Calculated properties

We ran PBEsol on ordered InGa0.5Al0.5O3 (#146) (on the lattice of Sc2GaAlO6) and found that its hole mass (harmonic mean over directions) is 1.959 m_e.
We ran PBEsol on ordered Na0.5Li0.5YSe2 (#8) and found that its mean electron mass is 0.43 electron masses.
We ran PBEsol on Si2HfMo2N5 (#160) (on the lattice of Si2VMo2N5) and found that its computed band gap is 0.00 eV.
We ran PW91 on ordered Hf0.25Ti0.75O2 (#8) (-0.5% biaxial strain in the (100) plane) (remark: doubtful) and found that its mean electron mass is 2.27 electron masses.
When calcite-type scandium borate is calculated with GW (G0W0@PBE), the computed band gap is 7.05 eV.
When TiFeCoPt (#99) is calculated with PBE, the lattice constant a is 3.136 Å, the lattice constant c is 5.539 Å, the density is 10.90 g/cm³ and the mean distance to the nearest neighbour is 2.524 Å.
We ran PBEsol on Sn2Si (Imm2) (at 4 GPa) and found that its volume is 27.5 Å³ per atom.
We ran revPBE on W4Mo3N7 (#187) (P-6m2 order with 14% unlike pairs) (remark: doubtful: it includes the strain energy of another functional's geometry) and found that its energy relative to the P-6m2 order with 21% unlike pairs is 4.297 meV/atom.
As measured, AgCl (Fm-3m) has a static permittivity of 12.3 (at 2 MHz). When rock salt silver chloride (#225) (started as rocksalt) is calculated with PBE, the static permittivity is 15.2.
We ran LDA on Sr2SI2 (#72) (remark: doubtful: it relaxed to a cell whose proportions differ from the given one's by over 8%) and found that its mean electron mass is 0.52 electron masses.
When GaAl2P3 (#156) is calculated with PBEsol0, the computed smallest direct gap is 3.459 eV.
Experiment gives ZnCr2O4 (spinel, Fd-3m) a bulk modulus of 183.1 GPa. We ran r²SCAN on zinc chromite (#141) and found that its bulk modulus is 200 GPa.
When Ni2AgCuIn2 (#38) is calculated with PBE, the computed band gap is 0.00 eV.
We ran r²SCAN on ordered Ta0.75Nb0.25C (#13) (remark: doubtful: it includes the strain energy of another functional's geometry) and found that its energy relative to the I4/mmm order is -1.005 meV/atom.
When Sc3B5N8 (#156) is calculated with r2SCAN+D3(BJ), the volume is 10.0 Å³ per atom.
When Sn4SiGe3 (P3m1) is calculated with LDA (remark: doubtful), the density of states within about 0.2 eV of the Fermi level is 0.027 states/eV per atom.